DFT results

With an optimally tuned hybrid with spin-orbit coupling, we obtain for LiIn2GaAs2Se2 [P-4m2] a calculated band gap of 1.35 eV. Calculations on CsTaO$_{3}$ (caesium tantalate) [P2$_{1}$/c] with DFT-HSE06 yield a calculated band gap of 5.82 eV. Calculations on VO (vanadium monoxide) [Pmmn] with DFT-HSE06 yield a calculated band gap of 3.32 eV. Calculations on Sc$_{4}$SeS$_{5}$ [Pmmm] with r2SCAN+rVV10 yield a calculated band gap of 1.39 eV. With DFT-HSE06, we obtain for Ag$_{2}$Sc$_{3}$AsTe$_{4}$ [R$\bar{3}$m] (remark: without spin-orbit coupling) a calculated band gap of 0.13 eV. With r2SCAN+U, we obtain for Mg$_{2}$MnF$_{6}$ [P4$_{2}$/mnm] a calculated band gap of 4.29 eV. Calculations on Sc$_{4}$O$_{3}$ [Cmmm] with DFT-PBEsol yield a calculated band gap of 0.00 eV. Calculations on BaPbTiNbO$_{6}$ [F$\bar{4}$3m] with DFT-r2SCAN yield a calculated band gap of 0.00 eV. With DFT-r2SCAN, we obtain for Hf3Ta7C6 [R-3m] a calculated band gap of 0.00 eV. Calculations on Zn$_{2}$I$_{5}$Cl [P2$_{1}$/m] with r2SCANh yield a calculated band gap of 2.31 eV. With DFT-HSE06, we obtain for Li$_{2}$Ti$_{4}$O$_{9}$ [P3c1] a calculated band gap of 4.60 eV. Calculations on GaGe$_{2}$Si$_{4}$As [R3m] with DFT-HSE06 yield a calculated band gap of 1.06 eV. With DFT-r2SCAN, we obtain for Dy$_{3}$PaNi$_{4}$B$_{16}$ [I$\bar{4}$m2] (remark: 4f levels left out) a calculated band gap of 0.00 eV. Calculations on Cs2HgCdF6 [Fm-3m] with DFT-PBEsol yield a calculated band gap of 1.69 eV. Calculations on YMgO$_{2}$F [R3m] with evGW0 yield a calculated band gap of 6.74 eV. With r2SCAN+rVV10, we obtain for CuNOF$_{4}$ [C2/m] a calculated band gap of 1.51 eV. With DFT-r2SCAN, we obtain for CaTaN$_{2}$ [P6$_{3}$/mmc] a calculated band gap of 0.00 eV. With DD-r2SCANH with spin-orbit coupling, we obtain for La$_{2}$O$_{2}$Te (lanthanum oxytelluride) [I4/mmm] a calculated band gap of 3.08 eV. With DFT-HSE06, we obtain for Ba$_{2}$Pb$_{3}$O$_{8}$ [C2/m] a calculated band gap of 2.46 eV. Calculations on Cu3HfTe3I [R3m] with DFT-HSE06 yield a calculated band gap of 1.93 eV. Calculations on RbSbO$_{2}$ [C2/c] with r2SCAN+rVV10 yield a calculated band gap of 2.44 eV. Calculations on CsPbP [P6$_{3}$mc] with DFT-HSE06 yield a calculated band gap of 0.91 eV. Calculations on 4H-SiC [P63mc] with GW (G0W0@r2SCAN) yield a calculated band gap of 3.48 eV. When it is measured, the band gap is 3.3 eV (4H). Calculations on RuN$_{3}$Cl$_{2}$ [C2/m] with r2SCAN+rVV10 yield a calculated band gap of 2.12 eV. With r2SCAN+rVV10, we obtain for Ag$_{8}$TlSe [Cmcm] a calculated band gap of 0.00 eV. With DFT-r2SCAN, we obtain for YScTe$_{2}$Se$_{2}$ [P$\bar{1}$] a calculated band gap of 0.37 eV. With DFT-HSE06, we obtain for SrCdSn$_{2}$O$_{6}$ [P$\bar{1}$] a calculated band gap of 3.49 eV. With DFT-HSE06, we obtain for Na3CrF6 [Ia-3] a calculated band gap of 5.80 eV. Calculations on Pt$_{2}$ThS$_{4}$ [I4$_{1}$/a] with DFT-HSE06 yield a calculated band gap of 2.03 eV. Calculations on Sr$_{2}$NbO$_{4}$ [I4/mmm] with DFT-r2SCAN yield a calculated band gap of 0.00 eV. With DFT-HSE06, we obtain for corundum-type lutetium(III) sulfide a calculated band gap of 3.49 eV. In the lab, it shows a band gap of 3.44 eV (295 K, optical absorption edge). Calculations on Sr$_{2}$CuO$_{3}$ (distrontium cuprate) [Immm] with r2SCAN+U yield a calculated band gap of 1.74 eV. When it is measured, the optical gap is 1.5 eV (roughly, the absorption edge, at an unstated temperature).